Calculated properties

1. tetragonal intermetallic SrTiPt$_{2}$Sn (space group I-4m2): GGA-PBEsol cell volume per atom 21.1 Å3/atom
2. monoclinic RbTaOI2Br2 (space group #5): SevenNet-l3i5+D3(BJ) (machine-learned potential) cell volume per atom 30.8 Å3/atom
3. tetragonal ordered W$_{0.5}$Mo$_{0.5}$Pt$_{2}$ (space group P4/mmm): OFR2 cell volume per atom 15.1 Å3/atom
4. rocksalt titanium carbide: GFN1-xTB (tight binding) cell volume per atom 9.8 Å3/atom; vs measured: volume = 10.13 Å³/atom (diffraction)
5. In5GaSe6 (space group Cm): HSE06+D3(BJ) cell volume per atom 27.0 Å3/atom
6. Li2TeI6 (space group P-31m): HSE06+D3 cell volume per atom 36.1 Å3/atom
7. trigonal ordered Mg$_{0.5}$Zn$_{0.5}$S$_{0.25}$Se$_{0.75}$ (space group P3m1), under uniaxial strain of -1% in the [11-20] direction: r²SCAN cell volume per atom 23.5 Å3/atom
8. rhombohedral In$_{4}$CdP$_{4}$Se (space group R3m): PET-OMAD-S (machine-learned potential) cell volume per atom 25.9 Å3/atom
9. Ge3Si2C (space group I-4m2), -1% biaxial strain in the (001) plane: r²SCAN cell volume per atom 17.8 Å3/atom
10. orthorhombic GaInSc$_{2}$LuN$_{5}$ (space group Imm2): r²SCAN cell volume per atom 11.7 Å3/atom
11. AlInGa2As3Sb (space group Amm2), +3% biaxial strain in the (001) plane: HSE cell volume per atom 26.6 Å3/atom
12. tetragonal ordered Cd$_{0.5}$Hg$_{0.5}$O (space group P4/mmm): r²SCAN cell volume per atom 13.7 Å3/atom; vs measured: Cd0.5Hg0.5O (C2/m): volume = 15.04 Å³/atom (diffraction)